According to PET-OMat-S+D3(BJ) (machine-learned potential), Sb8Te3Se9 in Pm has a V/N of 27.8 Å3/atom.

According to EAM (force field), Al4Co15 in P4/mmm has a V/N of 10.5 Å3/atom.

According to DFT-PBEsol, Lu2CdSe4 in Fd-3m (+0.5% biaxial strain in the (110) plane) has a V/N of 26.9 Å3/atom.

At the DFT-r2SCAN level, Ag5In3O4 in C2/m (at a pressure of 3 GPa) shows a V/N of 18.1 Å3/atom.

At the PET-MAD-S 1.6+D3(BJ) (machine-learned potential) level, cubic TaBiBa2O6 in Fm-3m (uniaxially strained by +1.5% along [001]) shows a V/N of 15.9 Å3/atom.

According to rSCAN, manganese(II) telluride in Fm-3m (remark: not the ground state) has a V/N of 25.2 Å3/atom. When MnTe (P63/mmc) is measured, the volume is 25.25 Å³/atom (diffraction).

At the MACE-MPA-0 (machine-learned potential) level, GeSiO4 in Pmmm shows a V/N of 8.9 Å3/atom.

At the DFT (LDA) level, Al2Sc3N5 in Immm shows a V/N of 9.8 Å3/atom.

At the rVV10 level, WSeTe in Cm (-1.6% biaxial strain in the (001) plane) shows a V/N of 23.4 Å3/atom.

According to MACE-MPA-0 (machine-learned potential), Ag7Au in Pmm2 has a V/N of 18.0 Å3/atom.

According to DFT-r2SCAN, Zr2CN in Pmmn has a V/N of 12.6 Å3/atom.

At the DFT-PBEsol level, GeSi5 in Cm (+2.4% (001) biaxial strain) shows a V/N of 22.7 Å3/atom.

According to DFT-PBEsol, fcc cobalt has a V/N of 10.5 Å3/atom. In the lab, Co (Fm-3m) shows a volume of 11.17 Å³/atom (diffraction).

At the DFT-PBEsol level, Fe4Co5Ni in P4/mmm (+1.5% uniaxial strain along [100]) shows a V/N of 10.9 Å3/atom.

According to PET-OMat-S+D3(BJ) (machine-learned potential), IrSbTe in Pca2_1 has a V/N of 21.9 Å3/atom.

At the MEAM (force field) level, B20 PtAl in P213 (at 4 GPa) shows a V/N of 14.3 Å3/atom.

According to DFT-PBEsol, B2 PdAl in Pm-3m has a V/N of 14.1 Å3/atom.

At the MACE-MPA-0 (machine-learned potential) level, Ti2HfBa3O9 in P4/mmm shows a V/N of 13.7 Å3/atom.

At the DFT-PBEsol level, 211 MAX phase AlNb2C (+0.8% (11-20) biaxial strain) shows a V/N of 14.5 Å3/atom.

At the MACE-MPA-0 (machine-learned potential) level, NiAs-type manganese arsenide shows a V/N of 16.5 Å3/atom. Experiment gives MnAs (Pnma) a volume of 16.73 Å³/atom (diffraction).

According to RPBE, ZnO in F-43m (-2% biaxial strain in the (111) plane) has a V/N of 12.5 Å3/atom. Experimentally, unstrained ZnO (P63mc) has a volume of 11.90 Å³/atom (298 K, diffraction).

According to PET-OMAD-S (machine-learned potential), NbWMo5 in Fmm2 has a V/N of 15.7 Å3/atom.

According to DFT-PBE, yttrium orthoaluminate in R-3c (uniaxially strained by -2.4% along [0001]) has a V/N of 10.2 Å3/atom. In experiments on unstrained YAlO3 (P63/mmc), the volume is 12.34 Å³/atom (diffraction).

At the PET-OMat-S+D3(BJ) (machine-learned potential) level, Zn2MgSeTe2 in Imm2 (-1.6% (001) biaxial strain) shows a V/N of 27.3 Å3/atom.

At the DFT-PBE level, NbTaLi2O6 in R-3 shows a V/N of 10.9 Å3/atom.

At the PET-OMat-S+D3(BJ) (machine-learned potential) level, GaN5O14 in I-4 (at 4.5 GPa) shows a V/N of 10.6 Å3/atom. Measurements on GaN5O14 (C2) at ambient pressure find a volume of 12.78 Å³/atom (173 K, diffraction).

At the SevenNet-l3i5 (machine-learned potential) level, Ga3In2Sb5 in C2 shows a V/N of 32.3 Å3/atom.

At the DFT (LDA) level, Ga2PbO4 in Cc (+1.5% (001) biaxial strain) shows a V/N of 14.9 Å3/atom. Experimentally, unstrained Ga2PbO4 (P1) has a volume of 15.07 Å³/atom (diffraction).

At the DFT-PBE level, Al2NiCo in P4/mmm (at a pressure of 1.5 GPa) shows a V/N of 11.7 Å3/atom.

At the revTPSS level, Y2CdSe4 in P3m1 (at 0.5 GPa) shows a V/N of 33.4 Å3/atom.

According to r2SCAN+rVV10, LaLi4Rb in P6/mmm (uniaxially strained by -3% along [0001]) has a V/N of 36.1 Å3/atom.

According to PET-OMAD-S (machine-learned potential), Ti3HfSi2Ge2 in Pm (uniaxially strained by -2% along [100]) has a V/N of 15.5 Å3/atom.